First-principles data

Formula; Symmetry; System; Functional; Remark; Result; measured
layered LCO; R-3m, No. 166; -; PET-MAD-S 1.6 (machine-learned potential); -; lowest optical phonon at the zone centre (negative if imaginary) 229.4 cm⁻¹; -
CuAu-type copper indium diselenide; -; at 0.5 GPa; vdW-DF2; -; volume 28.3 Å³/atom; CuInSe2 (I-42d) at ambient pressure: volume 24.29 Å³/atom (diffraction)
PbSn4S5; I4/mmm, No. 139; -1% uniaxial strain along [001]; DFT (PBEsol); -; mean transverse strain 0.094 %; -
ScZn2Se3F; P-6m2, No. 187; at 8 GPa; DFT (PBE); -; volume 16.5 Å³/atom; -
CuInF4; Cmmm, No. 65; +1.8% shear strain between [010] and [100]; PBE+U; doubtful; "density of states within about 0.2 eV of the Fermi level 0.203 states/eV per atom; spin polarisation near the Fermi level -76.64 %"; -
HgCdS2; P63mc; -; PET-OMAD-S (machine-learned potential); -; "elastic constant C44 12.62 GPa; Poisson's ratio (Hill average) 0.382; longitudinal speed of sound in a polycrystal 3.574 km/s; transverse speed of sound in a polycrystal 1.563 km/s; elastic Debye temperature 179.6 K"; -
SnGe2Si2; R3m, No. 160; -3.6% biaxial strain in the (0001) plane; DFT (PBE); doubtful: this method may have relaxed the cell to another structure than the given one; volume 24.1 Å³/atom; -
Pd2InAl3; Fmm2, No. 42; -; DFT (PBE); -; density of states within about 0.2 eV of the Fermi level 0.404 states/eV per atom; -
SrCN2; R-3m; on the lattice of CaCN2; DFT (PBEsol); -; lowest optical phonon at the zone centre (negative if imaginary) 280.2 cm⁻¹; -
ZrAlC2; P4/mmm, No. 123; -; r2SCAN meta-GGA; -; "elastic constant C13 122.2 GPa; elastic constant C33 314.9 GPa; elastic constant C44 97.89 GPa; Poisson's ratio (Hill average) 0.269; longitudinal speed of sound in a polycrystal 8.226 km/s; transverse speed of sound in a polycrystal 4.627 km/s"; -
iron monoaluminide (FeAl); Pm-3m, No. 221; +1.2% biaxial strain in the (001) plane; DFT (PBEsol); -; volume 11.7 Å³/atom; unstrained FeAl (Pm-3m): volume 12.32 Å³/atom (diffraction)
Ta2CrN3; P-62m, No. 189; -; DFT (PBEsol); -; formation energy -1.12 eV/atom; -
Ta2NbSi6; C222, No. 21; +3% biaxial strain in the (001) plane; DFT (PBEsol); -; volume 15.0 Å³/atom; -
CaMg2Sb2; P-3m1, No. 164; -; PET-OMAD-S (machine-learned potential); -; "shear modulus (Hill average) 26.56 GPa; Young's modulus (Hill average) 65.18 GPa; elastic constant C11 78.44 GPa; elastic constant C12 27.06 GPa; elastic constant C13 21.19 GPa; elastic constant C33 65.09 GPa"; -
Pt2PdNiSi4; Pm, No. 6; -; PET-OMat-S (machine-learned potential); -; formation energy -0.57 eV/atom; -
beryllium fluoride (BeF2); Fm-3m, No. 225; -; DFT (PBEsol); doubtful: it includes the strain energy of another functional's geometry; energy relative to the P3121 structure 836.1 meV/atom; -